With HSE06 hybrid DFT, we obtain for the (11-20) surface of TiSiC2 (P3m1) (6.5 Å film) a calculated direct gap E_g,dir of 1.679 eV. With PET-OMat-S (machine-learned potential), we obtain for ZrCuSi2 (P4/nmm) an E_form of -0.52 eV per atom. Calculations on substitutional In on the Ge site in WGeSi (I4mm) (site fraction 1/9) with MACE-MPA-0 (machine-learned potential) yield a substitution energy of 1.61 eV. With HSE06@PBE, we obtain for Al2InGaO6 (P-3m1) a calculated bandgap energy of 4.57 eV. Measurements on KCaCO3F (P-6m2) find a volume of 14.32 Å³/atom (293 K, diffraction). Calculations on KCaCO3F (P-6m2) with DFT (PBE) yield a volume of 14.8 Å³/atom. With DFT (PBE), we obtain for an AlCu(001) slab (Pmmn) (20.7 Å thick) a mean nearest-neighbour distance of 2.556 Å, a slab thickness d between the centres of the outermost atoms of 19.30 Å and a smallest interatomic separation of 2.526 Å. With r2SCAN+rVV10, we obtain for a neutral missing Na atom in ordered NaCl0.5Br0.5 (R-3m) (periodic cell with 28 atoms) a total spin moment m_s of the cell of 1 μ_B and a maximum local spin moment of 0.175 μ_B. With DFT (PBE), we obtain for an ordered CdSe0.5Te0.5(11-20) slab (P3m1) (6.7 Å thick) an electron affinity (EA) of 3.70 eV.